Calculated properties

formula; space group; case; functional; remark; result; experiment
CoPt2NiSi4; Pm; neutral Si vacancy (VSi) (site 2 of 4), vs. pure elements, 32 atoms/cell; MACE-MPA-0 (machine-learned potential); -; defect formation energy 2.09 eV; -
(100) CoNiGeSi surface; P21; 4.6 Å thick; DFT-PBEsol; -; density of states within about 0.2 eV of the Fermi level 0.635 states/eV per atom; -
(10-10) Sn3SSe2 surface; P-3m1; 14.4 Å thick; DFT-HSE06; doubtful: the step to a band edge, which was taken from another method's bands, may not hold here; electron affinity 4.06 eV; -
La2Pt3AuSn3Si; P1; -; DFT-PBEsol; -; "density 11.01 g/cm³; mean distance to the nearest neighbour 2.678 Å; lattice constant a 6.158 Å; lattice constant b 6.186 Å; lattice constant c 6.423 Å; mean distance from Si to its 4 nearest neighbours 2.459 Å"; -
InAlO3; R3c; -; DFT-r2SCAN; -; calculated band gap 2.89 eV; -
HfSnO4; Cmmm; (010) surface, 13.6 Å film; HSE06@PBE; -; electron affinity 5.06 eV; -
(001) rock salt tantalum carbide surface; -; 11.1 Å thick; DFT-PBEsol; -; work function 3.69 eV; work function = 4.3 eV ((001) face, experiment quoted from Aizawa)
ordered Cd0.4Zn0.6S0.6Se0.4; R3m; -; DFT (LDA); -; "elastic constant C13 47.43 GPa; elastic constant C33 131.1 GPa; elastic constant C44 21.07 GPa"; -
Y3ScGaInN6; Cm; -; DFT-PBEsol; doubtful: the cell and its end members may not have kept one structure; energy of mixing from Y3Sc2InN6 and Y3Ga2InN6 in the Cm structure 10.37 meV/atom; -
GaTeCl; Pnnm; sheet, 3 layers; PBE+D3(BJ); -; ionization energy 6.52 eV; -
BaSeO3; P21/m; (100) surface, 8.9 Å film; PBE0@PBE; -; electron affinity 0.48 eV; -
SrAl4; I4/mmm; neutral Sr vacancy, 25-atom cell; DFT-r2SCAN; -; density of states within about 0.4 eV of the Fermi level 0.253 states/eV per atom; -
beta-gallium(II) sulfide; -; free-standing 2D crystal, 4-layer slab; r2SCAN+D3(BJ); -; cleavage energy 0.27 J/m2; -
(100) ZrCuSiAs surface; P4/nmm; 3.6 Å thick; DFT-PBEsol; -; density of states within about 0.2 eV of the Fermi level 0.681 states/eV per atom; -
(110) HfTa2C3 surface; I4/mmm; 4.5 Å thick; DFT-PBEsol; -; work function 3.30 eV; -
Na2SeO; P4/mmm; -; MACE-MPA-0 (machine-learned potential); -; energy of formation -0.89 eV/atom; -